DFT results

Al3LiCs2F12 (P4332, no. 212) by r2SCAN0 → calculated band gap 10.86 eV
Ag2VO4 (C2/m) by DD-r2SCANH with spin-orbit coupling → calculated band gap 0.86 eV
β-tin Ge (I41/amd) by HSE06 hybrid DFT → calculated band gap 0.00 eV
AcNaS2 (I41/amd, no. 141) by HSE06 hybrid DFT → calculated band gap 3.67 eV
YScSnI2 (P2/m) by HSE06 hybrid DFT → calculated band gap 0.20 eV
Mn3Ta3C (I41md, no. 109) by r2SCAN meta-GGA → calculated band gap 0.00 eV
CsRb2Br3 (I4/mmm) by r2SCAN+rVV10 → calculated band gap 4.81 eV
Ti4ZrC5 (R-3m, no. 166) by r2SCAN meta-GGA → calculated band gap 0.00 eV
GdLi3Cl6 (C2/m, no. 12) by r2SCAN+rVV10 → calculated band gap 4.16 eV
K2HfCl6 (P21/c) by an optimally tuned hybrid with spin-orbit coupling → calculated band gap 7.87 eV
sanguite (potassium copper trichloride) by r2SCAN+rVV10 → calculated band gap 1.27 eV
mercuric fluoride (P63mc, no. 186) by DFT (PBE) → calculated band gap 1.01 eV
PbFCl-type barium fluoroiodide by HSEsol → calculated band gap 4.80 eV
SeO2 (Ama2) by HSE06 hybrid DFT → calculated band gap 4.90 eV
HgBaO2 (C2/m, no. 12) by DD-r2SCANH with spin-orbit coupling → calculated band gap 5.18 eV
TaInSr2O6 (C2/m, no. 12) by HSE06 hybrid DFT → calculated band gap 5.77 eV; vs experiment: TaInSr2O6 (P21/c): band gap 3.84 eV (powder, diffuse reflectance)